Calculated properties

Task: estimate the PBEsol result for Al3AsN2 (100) (Imm2, no. 44) (9.9 Å slab) (remark: doubtful: it includes the strain energy of another functional's geometry).
Answer: surface energy γ 1.04 J m⁻²

Task: estimate the PBE result for CNNb4S2 (11-20) (P-3m1, no. 164) (8.3 Å slab).
Answer: N(E) within ~0.2 eV of E_F 0.568 states/eV per atom

Task: estimate the HSE03 result for tetragonal O3SrTi (100) (5.6 Å slab).
Answer: IP 6.29 eV
Experiment gives O3SrTi (cubic perovskite, Pm-3m) an ionisation energy of 7.5 eV ((001) face, photoelectron spectroscopy).

Q: What does LDA give for FeCl2 (R-3m)?
A: The N(E) within ~0.2 eV of E_F is 0.839 states/eV per atom, the mean magnitude of the group velocity on the Fermi surface is 1.361 10⁵ m/s, the spin polarization around the Fermi energy is -100 % and the highest spin moment of any atom is 3.481 μ_B.
In the lab, it shows an ordered moment of 4.4 μB (hexagonal, for Fe, neutron diffraction).

Q: What does HSE06 give for AlAs (110) (4.1 Å slab)?
A: The electron affinity χ is 3.47 eV.
In the lab, AlAs (F-43m) shows an electron affinity of 3.5 eV (approximate value).

Q: What does r2SCAN give for L12 AgAu3 (Pm-3m)?
A: The V/N is 17.4 Å³ per atom.

Task: estimate the revTPSS result for C2Hf2N4Ti3Zr (Amm2, no. 38) (remark: doubtful: the k-mesh, or the interpolation on it, may be too coarse).
Answer: N(E) within ~0.4 eV of E_F 0.310 states/eV per atom

Task: estimate the PBEsol result for the (10-10) surface of Sn2PbS3 (P-3m1) (14.5 Å film).
Answer: IP 4.74 eV